{"compound": "ordered Rb0.5Na0.5TlBr0.5Cl1.5", "space_group": "No. 6", "method": "EV93", "mean high-frequency relative permittivity": 2.999, "n_avg (long-wavelength limit, mean over directions)": 1.732}
{"compound": "CsRb5OTe2", "space_group": "No. 8", "method": "PBEsol", "mean high-frequency relative permittivity": 4.292, "n_avg (long-wavelength limit, mean over directions)": 2.072}
{"compound": "ordered Ba0.25Sr0.75HP", "space_group": "No. 44", "method": "PBEsol", "remark": "doubtful", "mean high-frequency relative permittivity": 6.375, "n_avg (long-wavelength limit, mean over directions)": 2.525}
{"compound": "chalcopyrite magnesium silicon diphosphide", "method": "r2SCAN+D4", "mean high-frequency relative permittivity": 7.714, "n_avg (long-wavelength limit, mean over directions)": 2.777, "expt.": "electronic permittivity 7.622 (single crystal, along c, ellipsometry)"}
{"compound": "Cs6H4IBr", "space_group": "C2/m", "method": "r2SCAN", "mean high-frequency relative permittivity": 2.755, "n_avg (long-wavelength limit, mean over directions)": 1.660}
{"compound": "Zn3AsClI2", "space_group": "No. 6", "method": "LDA", "remark": "doubtful", "mean high-frequency relative permittivity": 6.112, "n_avg (long-wavelength limit, mean over directions)": 2.472}
{"compound": "Ba5SrS2Se4", "space_group": "No. 12", "method": "PBEsol", "mean high-frequency relative permittivity": 5.323, "n_avg (long-wavelength limit, mean over directions)": 2.307}
{"compound": "CsRbIn2O2", "space_group": "Cm", "method": "r2SCAN+D3(BJ)", "mean high-frequency relative permittivity": 5.048, "n_avg (long-wavelength limit, mean over directions)": 2.247}
{"compound": "ordered MgSiP0.5SbAs0.5", "space_group": "No. 5", "method": "PBEsol", "remark": "doubtful", "mean high-frequency relative permittivity": 11.93, "n_avg (long-wavelength limit, mean over directions)": 3.453}
{"compound": "Cs2SnCl3Br", "space_group": "No. 107", "method": "GAM", "remark": "doubtful", "mean high-frequency relative permittivity": 3.285, "n_avg (long-wavelength limit, mean over directions)": 1.813}
{"compound": "Mg2BiAsO6", "space_group": "No. 63", "method": "r2SCAN+D3(BJ)", "mean high-frequency relative permittivity": 3.436, "n_avg (long-wavelength limit, mean over directions)": 1.853}
{"compound": "K2ScInCl6", "space_group": "No. 148", "method": "PBEsol", "mean high-frequency relative permittivity": 3.349, "n_avg (long-wavelength limit, mean over directions)": 1.830, "birefringence (n_e − n_o)": -0.032}
{"compound": "Mg5AsP7", "space_group": "No. 8", "method": "r2SCAN", "remark": "doubtful", "mean high-frequency relative permittivity": 10.75, "n_avg (long-wavelength limit, mean over directions)": 3.278}
{"compound": "ordered Cs0.75Rb0.25HSe", "space_group": "No. 1", "method": "r2SCAN", "mean high-frequency relative permittivity": 2.849, "n_avg (long-wavelength limit, mean over directions)": 1.688}
{"compound": "K3InCl6", "space_group": "No. 148", "method": "BLYP", "mean high-frequency relative permittivity": 2.480, "n_avg (long-wavelength limit, mean over directions)": 1.575, "birefringence (n_e − n_o)": 0.024}
{"compound": "Cs2InGaSe4", "space_group": "C2", "method": "r2SCAN+D4", "mean high-frequency relative permittivity": 4.136, "n_avg (long-wavelength limit, mean over directions)": 2.034}